Calculated properties

Crystal & Space group & System & Method & Remark & Result & experiment \\
\hline
NbWS$_{3}$Se & P3m1, no. 156 & - & rVV10 & without LO-TO splitting & ω$_{max}$(Γ) 391 1/cm & - \\
Ti2MnIn & P4/mmm & - & DFT-HSE06 & doubtful: it includes the strain energy of another functional's geometry & heat of formation 0.09 eV atom⁻¹ & - \\
ordered In$_{0.75}$Al$_{0.25}$P$_{0.75}$As$_{0.25}$ & P3m1, no. 156 & (0001) plane strained biaxially by -2.25%, remaining dimensions unchanged & DFT-HSE06 & - & electron band mass 0.12 m_e & - \\
Y3Fe2Co6Ni & R-3m & - & MS-PBEl & doubtful: it includes the strain energy of another functional's geometry & heat of formation -0.18 eV atom⁻¹ & - \\
AlSb & F-43m & - & DFT-r2SCAN & - & average high-frequency dielectric constant 10.21; mean long-wavelength refractive index 3.195; double refraction (n$_{e}$ − n$_{o}$) 0.000 & electronic permittivity 10.24 (zincblende, from refractive index), refractive index 3.3 (at 2000 nm, at 2 µm wavelength) \\
cubic ScN & - & - & vdW-DF & without LO-TO splitting & ω$_{max}$(Γ) 260 1/cm & ScN (Fm-3m): highest zone-centre phonon 340.7 cm⁻¹ (film, spectroscopic ellipsometry) \\
Nb$_{5}$Si$_{3}$ & I4/mcm, no. 140 & at p = 12 GPa & MACE-MPA-0 (machine-learned potential) & - & volume per atom 15.4 Å3/atom & Nb5Si3 (I4/mcm) at ambient pressure: volume 16.03 Å³/atom (diffraction) \\
Ga$_{2}$GeTe & Aem2, no. 39 & - & MACE-MPA-0 (machine-learned potential) & - & volume per atom 27.3 Å3/atom & - \\
CaYPd$_{2}$Sn$_{2}$ & P$\bar{3}$m1, no. 164 & - & DFT-HSE06 & - & heat of formation -0.97 eV atom⁻¹ & - \\
PbHg$_{2}$SSe$_{2}$ & Cmc2$_{1}$, no. 36 & - & HSE12s & - & calculated E$_{g}$ 2.10 eV & - \\
C2H10N2OS3W & P21/c & - & r2SCAN+D3(BJ) & - & electron band mass 3.02 m_e & - \\
Fe$_{5}$Ga$_{2}$Si & I4/mmm, no. 139 & -0.75% isotropic strain within the (001) plane & SevenNet-0 (machine-learned potential) & - & volume per atom 11.7 Å3/atom & - \\